Calculated properties

r2SCAN predicts that GaIrZr (Pnma) has a V_zz at the Ir nucleus of 24.2 ×10²¹ V/m² and an EFG asymmetry (Ir) of 0.67. r²SCAN with HSE06 band edges gives W on Nb's site in scheelite LuNbO4 (I41/a) (in the growth that favours it most) (remark: further charges may be stable) a defect formation energy at the valence band maximum (q = +1) of -3.51 eV and a defect formation energy at the valence band maximum (q = 0) of 0.57 eV. HSE06 with spin–orbit coupling gives electron carriers in NbLaO4 (I41/a) a Seebeck coefficient (1e+18 cm⁻³ doping, 900 K) of -830 uV/K, a Seebeck coefficient (1e+19 cm⁻³ doping, 900 K) of -632 uV/K, a Seebeck coefficient (1e+20 cm⁻³ doping, 900 K) of -433 uV/K and a Seebeck coefficient (1e+21 cm⁻³ doping, 900 K) of -234 uV/K. r2SCAN gives Au4Pt2Ba3 (C2/m) a V_zz at the Pt nucleus of 22.3 ×10²¹ V/m² and an EFG asymmetry (Pt) of 0.11. r2SCAN gives Y5Rh2Ag (I4/mcm) a universal elastic anisotropy (A_U) of 0.19. r²SCAN with HSE06 band edges gives Sn on Bi's site in YBi(PO4)2 (I-4m2) (in the growth that favours it most) (remark: further charges may be stable) a defect formation energy at the valence band maximum (q = 0) of 1.29 eV. r2SCAN predicts that SnZn2Ti5 (I4/mmm) has a paramagnetic Curie temperature θ_p of 35 K. HSE06+D3 gives delafossite FeCuO2 (remark: in its own antiferromagnetic order) a magnetic moment of 0.00 μB/atom. Experimentally, it has a saturation moment per atom of 1.25 μB (delafossite, rhombohedral, powder, in a saturating field, 8 K, pulsed-field magnetization).